Calculated properties

We ran HSE06 on Cs₂S₃Si [C2/m] and found that its E_form is -1.2 eV/atom.
When W2Au [C2/m] is calculated with r2SCAN, the mean first-shell distance ⟨R⟩ for the W site is 2.877 angstrom.
When BiTe [Fm3̄m] is calculated with r²SCAN+D3(BJ), the near-Fermi-level density of states (DOS, window half-width ≈ 0.2 eV) is 0.753 states/eV per atom and the ⟨v_F⟩ is 12.43 10⁵ m/s.
We ran r²SCAN+D4 on C4Br6 [R-3m] (at 4.5 GPa) and found that its calculated E_g (direct) is 2.443 eV.
Experiment gives ClH2LiO (Cmcm) a volume of 11.10 Å³/atom (diffraction). We ran LDA on ClH₂LiO [Pmma] and found that its V/N is 10 Å³ per atom.
When CoIn₈Y₂ [P4/mmm] (in the unit cell of Sc₂CoIn₈) is calculated with PBEsol, the incompressibility is 93 GPa.
We ran LDA on AsCaNPb₂ [P4/mmm] and found that its E_form is -0.3 eV/atom.
When Al₂Cu₄NbTi [P4/mmm] is calculated with MS0, the near-Fermi-level density of states (DOS, window half-width ≈ 0.4 eV) is 0.496 states/eV per atom, the spin polarisation in the vicinity of the Fermi level is 5.35 % and the maximum site-projected spin moment is 0.739 μ_B.